Crystal & Space group & Method & Volume [Å³/atom] & experimental value \\
\hline
iridarsenite (IrAs2) & P21/c & revTPSS & 17 & volume = 17.34 Å³/atom (diffraction) \\
K$_{3}$Ta$_{2}$AsS$_{11}$ & Cc & r2SCAN meta-GGA & 26 & volume = 24.22 Å³/atom (100 K, diffraction) \\
anti-ReO3 Cu$_{3}$N & - & PBE0 & 14 & volume = 13.87 Å³/atom (diffraction) \\
tellurantimony (Sb$_{2}$Te$_{3}$) & - & vdW-DF-cx & 32 & volume = 31.24 Å³/atom (diffraction) \\
KAg2SbS4 & I-42m & MS2 & 25 & volume = 25.01 Å³/atom (diffraction) \\
InI & Cmcm & HSEsol & 35 & volume = 37.35 Å³/atom (diffraction) \\
β-Ge$_{3}$N$_{4}$ & - & DFT (PBEsol) & 12 & - \\
beryllonite (sodium beryllium phosphate) & - & r2SCAN+rVV10 & 11 & volume = 10.74 Å³/atom (diffraction) \\
AlB2-type UB$_{2}$ & - & DFT-LDA & 11 & volume = 11.28 Å³/atom (diffraction) \\
K$_{2}$Sn$_{2}$S$_{5}$ & C2/c & PBE0 & 27 & - \\
PbO-type FeSe & - & LAK & 24 & volume = 19.68 Å³/atom (293 K, diffraction) \\
ErAu$_{2}$ & I4/mmm & BLYP & 22 & volume = 19.94 Å³/atom (diffraction) \\
ferroelectric Sn$_{2}$P$_{2}$S$_{6}$ & - & r2SCAN meta-GGA & 25 & volume = 22.86 Å³/atom (diffraction) \\
HfAg & P4/nmm & HSE06 hybrid DFT & 20 & - \\
half-Heusler YNiSb & - & HSE06+D3 & 20 & volume = 20.96 Å³/atom (diffraction) \\
perovskite GdMnO$_{3}$ & - & PBE+U & 12 & volume = 11.59 Å³/atom (diffraction) \\